Computed values

compound; symmetry; case; theory; result; experimental value
TiW2Ta2; Cm; -; PBE; "unit-cell parameter a 13.36 Å; cell parameter along the b axis 4.567 Å; c lattice constant 2.813 Å; ρ_calc 15.18 g cm⁻³; mean nearest-neighbour (NN) spacing 2.763 Å; β (conventional cell) 97.69 °"; -
WCrCN; I-4m2; -; PBEsol; "unit-cell parameter a 4.210 Å; c lattice constant 8.465 Å; ρ_calc 11.59 g cm⁻³; mean nearest-neighbour (NN) spacing 2.065 Å"; -
full-Heusler VFe2Al; -; -; PBEsol; "unit-cell parameter a 5.639 Å; ρ_calc 7.022 g cm⁻³; mean nearest-neighbour (NN) spacing 2.442 Å; minimum first-shell distance around Al 2.442 Å; maximum first-shell Al–neighbour separation r_max 2.442 Å"; a = 5.76 Å
Ti2CoNiGe2; Pmn21; +1.2% biaxial strain in the (001) plane; PBE; "unit-cell parameter a 3.811 Å; cell parameter along the b axis 6.330 Å; c lattice constant 7.039 Å; ρ_calc 7.015 g cm⁻³; mean nearest-neighbour (NN) spacing 2.460 Å; minimum first-shell distance around Co 2.370 Å"; -
In2SbAs; Cm; Cm order; PBEsol; "unit-cell parameter a 7.713 Å; cell parameter along the b axis 13.39 Å; c lattice constant 7.708 Å; ρ_calc 5.650 g cm⁻³; mean nearest-neighbour (NN) spacing 2.685 Å; β (conventional cell) 109.2 °"; -
Hf3ZrO8; I-42m; -; PBE; "unit-cell parameter a 5.087 Å; c lattice constant 10.48 Å; ρ_calc 9.238 g cm⁻³; mean nearest-neighbour (NN) spacing 2.064 Å; minimum first-shell distance around O 2.060 Å; maximum first-shell O–neighbour separation r_max 2.080 Å"; -
Y6TaNbO14; C2/m; (010) biaxial strain, ε = +1.5%; PBE; "unit-cell parameter a 10.70 Å; cell parameter along the b axis 7.359 Å; c lattice constant 7.621 Å; ρ_calc 5.709 g cm⁻³; mean nearest-neighbour (NN) spacing 2.106 Å; minimum first-shell distance around Y 2.196 Å"; -
BaSrPt10; P6/mmm; (0001) biaxial strain, ε = +1%; PBE; "unit-cell parameter a 5.593 Å; c lattice constant 8.700 Å; ρ_calc 15.33 g cm⁻³; mean nearest-neighbour (NN) spacing 2.792 Å; minimum first-shell distance around Ba 3.229 Å; maximum first-shell Ba–neighbour separation r_max 3.548 Å"; -
TaNbCo4; F-43m; -; PBEsol; "unit-cell parameter a 6.636 Å; ρ_calc 11.58 g cm⁻³; mean nearest-neighbour (NN) spacing 2.478 Å"; -
Cs4HgCdTe2; R-3m; (0001) biaxial strain, ε = +2%; PBE; "unit-cell parameter a 6.588 Å; c lattice constant 31.37 Å; ρ_calc 4.647 g cm⁻³; mean nearest-neighbour (NN) spacing 3.914 Å; minimum first-shell distance around Hg 3.910 Å; maximum first-shell Hg–neighbour separation r_max 4.018 Å"; -
Cu4BiAs3S4; Pm; (001) biaxial strain, ε = +0.8%; PBEsol; "unit-cell parameter a 5.456 Å; cell parameter along the b axis 3.891 Å; c lattice constant 11.40 Å; ρ_calc 5.598 g cm⁻³; mean nearest-neighbour (NN) spacing 2.296 Å; minimum first-shell distance around As 2.285 Å"; -
Cd2HgZnS4; P3m1; (0001) biaxial strain, ε = +1.6%; r2SCAN; "unit-cell parameter a 4.133 Å; c lattice constant 13.27 Å; ρ_calc 5.235 g cm⁻³; mean nearest-neighbour (NN) spacing 2.483 Å; minimum first-shell distance around Cd 2.538 Å; maximum first-shell Cd–neighbour separation r_max 2.545 Å"; -
tetradymite-type Sb2SeTe2; R-3m; -2% biaxial strain in the (0001) plane; PBE+D3(BJ); "unit-cell parameter a 4.104 Å; c lattice constant 29.94 Å; ρ_calc 6.589 g cm⁻³; mean nearest-neighbour (NN) spacing 2.969 Å; minimum first-shell distance around Se 2.977 Å; maximum first-shell Se–neighbour separation r_max 2.977 Å"; unstrained Sb2SeTe2 (R-3m): a = 4.188, c = 29.937 Å (302 K, diffraction)
D019 V3Sn; P63/mmc; at a pressure of 2 GPa; r2SCAN; "unit-cell parameter a 5.593 Å; c lattice constant 4.489 Å; ρ_calc 7.415 g cm⁻³; mean nearest-neighbour (NN) spacing 2.594 Å; minimum first-shell distance around Sn 2.801 Å; maximum first-shell Sn–neighbour separation r_max 2.859 Å"; V3Sn (P63/mmc) at ambient pressure: a = 5.694, c = 4.555 Å (diffraction)
Zr3Fe4Sb2; P-62m; at 1.5 GPa; PBEsol; "unit-cell parameter a 6.540 Å; c lattice constant 3.927 Å; ρ_calc 8.455 g cm⁻³; mean nearest-neighbour (NN) spacing 2.476 Å; minimum first-shell distance around Zr 2.440 Å; maximum first-shell Zr–neighbour separation r_max 2.440 Å"; -
Al3V3N8; R-3m; (0001) biaxial strain, ε = -3%; PBE; "unit-cell parameter a 5.641 Å; c lattice constant 14.45 Å; ρ_calc 4.327 g cm⁻³; mean nearest-neighbour (NN) spacing 1.860 Å; minimum first-shell distance around N 1.817 Å; maximum first-shell N–neighbour separation r_max 2.012 Å"; -